DFT (PBEsol) predicts that rhombohedral ordered InAs0.875Sb0.125 (space group R3, No. 146) (uniaxial [11-20] strain of -3%) has a c of 13.06 Å, a crystallographic density Dx of 6.256 g/cm³, a mean NN distance of 2.640 Å, a min. In–1NN distance of 2.625 Å, a longest In–neighbour distance in the first coordination sphere of 2.836 Å and a strain averaged over the two transverse directions of 0.918 %.

PET-OMat-S (machine-learned potential) gives L10 FePt (space group P4/mmm) (+3% shear strain between [110] and [001]) a strain energy Es of 4.187 meV atom⁻¹ and a shear component of the stress tensor of 3.201 GPa.

DFT-LDA predicts that orthorhombic PtNO2F6 (space group Cmmm, No. 65) (uniaxial [010] strain of -1.6%) has an average DOS within approximately ±0.2 eV of the Fermi level of 0.726 states/eV per atom, a spin polarization around the Fermi energy of -56.05 % and a highest spin moment of any atom of 0.419 μB.

PET-MAD-S 1.6 (machine-learned potential) gives SrCaTi4O10 (space group P1) (-2% biaxial strain in the (100) plane) a strain energy Es of 6.054 meV atom⁻¹ and a half-trace of the in-plane stress tensor (compression negative) of -3.878 GPa.

hybrid DFT (HSE06) gives tetragonal V3Pd2Pt (space group P4/mmm, No. 123) a mean atomic volume of 13.8 Å^3/atom.

PET-OMAD-S (machine-learned potential) predicts that Mg3SnSe2Te2 (space group P4/mmm) (remark: without LO-TO splitting) has a highest optical phonon frequency at Γ of 252 cm⁻¹.

SevenNet-l3i5 (machine-learned potential) gives trigonal CoCu5Al4 (space group P3m1, No. 156) a mean atomic volume of 13.3 Å^3/atom.

DFT-LDA gives trigonal CsGeO6Cl (space group P312, No. 149) (uniaxial [11-20] strain of +1.6%) a conduction-band effective mass of 0.66 m₀.

hybrid DFT (HSE06) gives Ca2Si3O8 (space group C2/m) (+0.5% biaxial strain in the (001) plane) a calculated band gap of 6.28 eV.

hybrid DFT (HSE06) gives tetragonal FeCu2Ga3 (space group P4/mmm, No. 123) a bulk modulus K of 133 GPa.

PET-OMAD-S (machine-learned potential) gives tetragonal B5PN2Sb2 (space group I-4m2, No. 119) a mean atomic volume of 11.2 Å^3/atom.

DFT (r2SCAN) predicts that hexagonal Pb6Se5S (space group P-62m, No. 189) has an enthalpy of formation of -0.62 eV atom⁻¹.

WC gives rhombohedral BFO (space group R3c, No. 161) (-1% (11-20) biaxial strain) a calculated band gap of 0.81 eV.

BEEF-vdW gives cubic Li7Cu (space group Fm-3m, No. 225) a bulk modulus K of 23 GPa.

AM05 gives hexagonal MnCo3 (space group P6_3/mmc, No. 194) (+2% (0001) biaxial strain) an average DOS within approximately ±0.2 eV of the Fermi level of 1.671 states/eV per atom, a spin polarization around the Fermi energy of 37.05 % and a highest spin moment of any atom of 0.560 μB. In experiments on unstrained Co0.75Mn0.25 (alloy, Fm-3m), the ordered moment is 0.6 μB (for Co, average moment).

DFT (r2SCAN) gives TaNbRu2Cu4 (space group Pmm2) (-1% uniaxial strain along [001]) a mean atomic volume of 13.6 Å^3/atom.

DFT (r2SCAN) predicts that trigonal Cd7BeS6Se2 (space group P3m1, No. 156) (-1% (11-20) biaxial strain) has a conduction-band effective mass of 0.17 m₀.

DFT-LDA predicts that rhombohedral Sb2Se2Te (space group R3m, No. 160) has a mean atomic volume of 27.7 Å^3/atom. In the lab, it shows a volume of 28.79 Å³/atom (diffraction).

PET-OMat-S (machine-learned potential) predicts that rhombohedral YTlSe2 (space group R-3m, No. 166) has an enthalpy of formation of -1.41 eV atom⁻¹.

WC gives cubic calcium titanium sulfide (space group Pm-3m, No. 221) a Poisson's ratio (Voigt–Reuss–Hill average) of 0.338, a longitudinal sound speed in the polycrystalline material of 6.439 km/s, a shear sound speed (polycrystalline) of 3.188 km/s and a Debye temperature from elastic wave velocities of 388.9 K.

bond-order (force field) gives trigonal ordered CdSe0.5Te0.5 (space group P3m1, No. 156) (+2% (11-20) biaxial strain) a strain energy Es of 5.221 meV atom⁻¹ and a half-trace of the in-plane stress tensor (compression negative) of 1.374 GPa.

HSE06+D3(BJ) gives C26H18Se2 (space group P-1) a calculated band gap of 2.66 eV.

hybrid DFT (HSE06) gives LaZn3O4 (space group Pm-3n) a calculated band gap of 0.00 eV.

GW (G0W0 from r2SCAN) gives cubic perovskite CsCdF3 (space group Pm-3m) a strong-absorption onset (α = 10 μm⁻¹) of 8.220 eV, a R(589 nm) of 4.071 %, a refractive index at 589 nm of 1.506, an imaginary part of the refractive index at 589 nm of 0.000, a refractive index at 193 nm of 1.616 and an imaginary part of the refractive index at 193 nm of 0.000.